double perovskite Cs2NaFeCl6
functional: DFT (PBE)
volume: 29.1 Å³/atom
measured: volume 27.64 Å³/atom (300 K, diffraction)

demicheleite-(Cl) (BiSCl) (Pnma)
functional: DFT (PBEsol)
lattice constant a: 7.701 Å
lattice constant b: 3.954 Å
lattice constant c: 10.042 Å
measured: a = 7.7, b = 4, c = 9.87 Å (diffraction, on the paper's own axes)

CdI2-type CoBr2
functional: optB86b-vdW
elastic constant C33: 29.1 GPa
elastic constant C44: 7.3 GPa
elastic constant C66: 15.3 GPa

NaMnF3 (Pnma)
functional: DFT (PBEsol)
bulk modulus: 64 GPa

hexagonal Mn3Sn (P63/mmc, no. 194)
functional: PBEsol, at 300 K with vibrations, on the crystal relaxed again in that
volume: 13.7 Å³/atom
measured: volume 15.77 Å³/atom (diffraction)

orthorhombic Cs3Cu2I5 (Pnma, no. 62)
functional: HSE06, corrected for spin-orbit coupling
calculated least direct gap: 3.55 eV
measured: band gap 3.8 eV (single crystal)

rhombohedral Sc3CrO6 (R-3, no. 148)
functional: PBEsol, harmonic, on the crystal relaxed again in that
remark: without LO-TO splitting
top optical phonon: 679 cm-1

tetragonal Mn3Ta2O8 (I41/a, no. 88)
functional: r²SCAN+U
lattice constant a: 11.274 Å
lattice constant c: 9.830 Å
measured: a = 11.213, c = 9.772 Å (100 K, diffraction)